Calculated properties

Calculations on cubic potassium niobate (biaxially strained by +2% in the (001) plane) with HSE06@PBE yield a computed minimum direct band gap of 3.957 eV.
Calculations on Al4GaP4Sb [No. 8] with GGA-PBE (remark: doubtful) yield an electron effective mass m* of 0.35 m0.
With LAK, we obtain for HfNb2O6 [No. 21] a N(E) within ~0.2 eV of E_F of 0.621 states/eV per atom.
With GGA-PBEsol, we obtain for RuCoNi2Si8 [Cm] (+3% uniaxial strain along [100]) a maximum first-shell Co–neighbour separation r_max of 2.337 Å and an avg. transverse strain ε_T of -0.854 %.
Calculations on GeZr3O8 [No. 47] with MACE-MPA-0 (machine-learned potential) yield an average volume per atom of 11 Å³ per atom. Experimentally, GeZr3O8 (I-42m) has a volume of 10.91 Å³/atom (diffraction).
With LDA, we obtain for LuAlZrO5 [No. 38] (at a pressure of 6 GPa) a direction-averaged hole mass m_h (harmonic mean) of 1.744 m0.
Calculations on CaC2-type barium peroxide with LAK yield a computed energy gap of 2.8 eV.
Calculations on BaCaSn2O6 [Amm2] with TPSS yield an electron effective mass m* of 0.19 m0.
With WC, we obtain for GeHfO3 [No. 221] (at a pressure of 3 GPa) (remark: doubtful) a direction-averaged hole mass m_h (harmonic mean) of 1.631 m0.
With GGA-PBE, we obtain for GeWO5 [No. 25] a computed minimum direct band gap of 0.629 eV.
Calculations on RbN2 [No. 139] (biaxially strained by -0.75% in the (100) plane) with r²SCAN yield a lowest zone-center optical phonon frequency (negative if imaginary) of 169.7 cm^-1.
Calculations on PtPdNi2Si4 [No. 6] ((001) biaxial strain, ε_∥ = +2.4%, ε_⊥ = 0) with r²SCAN yield a N(E) within ~0.2 eV of E_F of 0.249 states/eV per atom, a total energy per atom referenced to zero strain of 17.92 meV atom⁻¹ and an average of the two in-plane principal stresses (tension taken as positive) of 8.554 GPa.
Calculations on FeF2 [P42/mnm] (+2% uniaxial strain along [110]) with GGA-PBEsol (remark: not the ground state) yield a unit-cell edge length c of 2.777 Å, a density ρ of 4.398 g/cm^3, a mean NN distance of 2.029 Å, a shortest Fe–X distance (X in the first shell) of 2.011 Å, a maximum first-shell Fe–neighbour separation r_max of 2.087 Å and an avg. transverse strain ε_T of -0.647 %. When unstrained FeF2 (rutile type, P42/mnm) is measured, a = 4.68, c = 3.28 Å. When unstrained FeF2 (rutile, P42/mnm) is measured, the density is 4.28 g/cm³.
With CHGNet 0.3.0 (machine-learned potential), we obtain for a sheet of GaS a lowest zone-center optical phonon frequency (negative if imaginary) of 36.74 cm^-1.
With PET-MAD-S 1.6 (machine-learned potential), we obtain for In3Ga2Al3P8 [Cm] (+0.75% biaxial strain in the (001) plane) an average volume per atom of 23 Å³ per atom.
Calculations on a two-dimensional (2D) nanosheet of ordered Hg0.5Zn0.5Cl2 with PBE+D3(BJ) yield an IP of 7.6 eV.
With LDA, we obtain for Rb2GeSe3 [No. 12] ((001) biaxial strain, ε_∥ = +3%, ε_⊥ = 0) an electron effective mass m* of 0.92 m0.
Calculations on CuMn2SbSe4 [Cm] with mBJ yield a magnetization M of 0.0 μB per atom.
Calculations on ordered Sn0.75Si0.25C [No. 215] with RPBE yield a direction-averaged hole mass m_h (harmonic mean) of 0.506 m0.
Calculations on antimony selenide [No. 62] (+1.5% uniaxial deformation along [010]) with LDA yield a direction-averaged hole mass m_h (harmonic mean) of 0.362 m0.
With PET-OMat-S (machine-learned potential), we obtain for CuBiF4 [No. 166] (at a pressure of 2.5 GPa) an average volume per atom of 14 Å³ per atom.
Calculations on tetragonal NbRu (+2.4% uniaxial deformation along [110]) with PET-OMat-S (machine-learned potential) yield a total energy per atom referenced to zero strain of 3.932 meV atom⁻¹ and an applied uniaxial stress (σ > 0 for tension) of 3.310 GPa.
Calculations on ordered W0.75Mo0.25Se2 [No. 25] (biaxially strained by -2% in the (010) plane) with PBE+D3(BJ) yield a maximum first-shell Mo–neighbour separation r_max of 2.518 Å and a strain along the (010) plane normal of 0.794 %.
With GGA-PBEsol, we obtain for W2MoO9 [No. 65] an E_f of -2.1 eV per atom.
Calculations on HfZrO4 [Pmmn] (+2% biaxial strain in the (001) plane) with GGA-PBEsol (remark: doubtful) yield a lowest zone-center optical phonon frequency (negative if imaginary) of -65.17 cm^-1.
Calculations on Mg5Co9P7 [No. 174] (-1% uniaxial deformation along [0001]) with SCAN yield a N(E) within ~0.4 eV of E_F of 0.600 states/eV per atom.
Calculations on LaLuO3 [Pnma] (+3% uniaxial strain along [001], other dimensions held) with MACE-MPA-0+D3(BJ) (machine-learned potential) yield a total energy per atom referenced to zero strain of 9.738 meV atom⁻¹ and an applied uniaxial stress (σ > 0 for tension) of 7.151 GPa.
With GGA-PBEsol, we obtain for ordered Ge0.5Si2.5N4 [No. 6] (biaxially strained by -1.6% in the (001) plane) a lattice parameter along the a axis of 7.555 Å, a unit-cell parameter b of 2.892 Å, a unit-cell edge length c of 7.742 Å, a density ρ of 3.653 g/cm^3, a mean NN distance of 1.732 Å and a shortest Si–X distance (X in the first shell) of 1.718 Å.
With SevenNet-0 (machine-learned potential), we obtain for B2 PdIn an average volume per atom of 18 Å³ per atom.
Calculations on alpha-germanium selenide with HSE06@PBE yield a computed minimum direct band gap of 1.418 eV. When it is measured, the smallest direct gap is 1.15 eV (single crystal, room-temperature absorption).
Calculations on Cd5HgS6 [No. 156] with GGA-PBEsol yield an electron effective mass m* of 0.09 m0.
Calculations on TiMo2ReS8 [P3m1] with LDA yield a largest local spin magnetic moment μ_spin of 0.001 μ_B.